Calculated properties

Formula & Symmetry & System & expt. & Functional & Remark & Result \\
\hline
purple plague (Al$_2$Au) & - & at p = 12 GPa & Al2Au (Fm-3m) at ambient pressure: volume = 18.00 Å³/atom (diffraction) & rev-vdW-DF2 & - & volume 16.9 Å³/atom \\
BaCoCO2 & P4/mmm & - & - & DFT-PBE & - & density 6.133 g/cm³; mean distance to the nearest neighbour 2.129 Å; lattice constant a 4.240 Å; lattice constant c 3.619 Å; mean distance from the Ba site to its 12 nearest neighbours 2.857 Å \\
B1 PbS & - & -1.2% [001] uniaxial strain & - & PET-OMat-S (machine-learned potential) & - & lowest optical phonon at the zone centre (negative if imaginary) 39.86 cm⁻¹ \\
PtNi3Al4 & Cmmm & - & - & DFT-PBEsol & - & lattice constant a 5.824 Å; lattice constant b 11.57 Å; lattice constant c 2.945 Å; density 8.019 g/cm³; mean distance to the nearest neighbour 2.504 Å \\
ZnSe & P3m1, trigonal & at the lattice parameters of ZnS & unstrained ZnSe (cubic, F-43m): electron mass = 0.16 m_e & GLLB-SC & - & electron effective mass 0.15 m_e \\
GaInO$_3$ & R32, rhombohedral & -2.4% isotropic strain within the (0001) plane & - & PET-OMat-S (machine-learned potential) & - & energy relative to the unstrained cell 14.73 meV/atom; mean in-plane stress, positive in tension -8.694 GPa \\
In$_2$GaPAs$_2$ & I-4m2, tetragonal & - & - & PET-MAD-S 1.6 (machine-learned potential) & - & elastic constant C44 41.71 GPa \\
monoclinic NaOH & P21/m & +1.6% uniaxial strain along [001] & - & HSE06@PBE & - & computed smallest direct gap 4.539 eV \\
3R-WSe$_2$ & R3m, rhombohedral & - & - & GFN1-xTB (tight binding) & - & lowest optical phonon at the zone centre (negative if imaginary) 182.2 cm⁻¹ \\
cubic ZrC & - & - & volume = 12.98 Å³/atom (298 K, diffraction) & DFT-PBEsol & - & volume 12.8 Å³/atom \\
In$_6$Ag$_4$Rb & P-6m2, hexagonal & - & - & DFT (r2SCAN) & - & lattice constant a 8.207 Å; lattice constant c 4.580 Å; density 7.494 g/cm³; mean distance to the nearest neighbour 2.973 Å; shortest distance from In to its first shell of neighbours 2.878 Å; longest distance from In to its first shell of neighbours 3.660 Å \\
Mn$_2$ZnSe$_4$ & Fd-3m, cubic & -0.5% isotropic strain within the (001) plane & - & DFT-PBEsol & - & density of states within about 0.4 eV of the Fermi level 0.563 states/eV per atom; spin polarisation near the Fermi level 16.37 %; largest spin moment on one atom 3.515 μB; energy relative to the unstrained cell 0.143 meV/atom; mean in-plane stress, positive in tension -0.247 GPa \\
NiAg & P3m1, trigonal & - & - & DFT-PBEsol & - & density of states within about 0.2 eV of the Fermi level 1.118 states/eV per atom; mean Fermi velocity 2.511 10⁵ m/s; spin polarisation near the Fermi level -65.98 %; largest spin moment on one atom 0.546 μB \\
AlCu$_2$Ni & R-3m, rhombohedral & +2.25% [0001] uniaxial strain & - & DFT-PBEsol & - & volume 12.1 Å³/atom \\
ZrPb$_2$GeN$_4$ & Cm, monoclinic & under biaxial strain of -3% in the (100) plane, other dimensions fixed & - & DFT (LDA) & - & hole mass (harmonic mean over directions) 0.566 m_e; energy relative to the unstrained cell 21.03 meV/atom; mean in-plane stress, positive in tension -7.635 GPa \\
ZrTiGe2 & Pmmn & at 3 GPa & - & DFT-PBE & - & density of states within about 0.2 eV of the Fermi level 0.385 states/eV per atom \\
SnRbCsI$_6$ & F-43m, cubic & - & - & hybrid DFT (HSE06) & - & computed smallest direct gap 0.700 eV \\
PbGaAu$_2$Li$_4$ & R3m, rhombohedral & -2% isotropic strain within the (10-10) plane & - & DFT-PBE & - & lattice constant a 4.600 Å; lattice constant c 22.39 Å; density 8.672 g/cm³; mean distance to the nearest neighbour 2.664 Å; shortest distance from Ga to its first shell of neighbours 2.598 Å; longest distance from Ga to its first shell of neighbours 2.794 Å \\
CeZr3 & Pm-3m & - & - & MACE-MPA-0 (machine-learned potential) & - & bulk modulus 71 GPa \\
AlInN$_2$ & P3m1, trigonal & - & - & PET-OMat-S+D3(BJ) (machine-learned potential) & - & formation energy -0.68 eV/atom \\
ZrHfO$_4$ & P2$_1$/m, monoclinic & - & - & DFT-PBE & doubtful & hole mass (harmonic mean over directions) 1.293 m_e \\
ZrCaO$_2$Se & Amm2, orthorhombic & - & - & CHGNet 0.3.0 (machine-learned potential) & - & lowest optical phonon at the zone centre (negative if imaginary) -198.9 cm⁻¹ \\
AlGa$_2$Sb$_3$ & Imm2, orthorhombic & - & - & GLLB-SC & - & computed smallest direct gap 1.009 eV \\
FeMn$_3$La$_4$Si$_4$ & Pmm2, orthorhombic & under biaxial strain of +3% in the (001) plane, other dimensions fixed & - & LAK & - & computed band gap 0.00 eV \\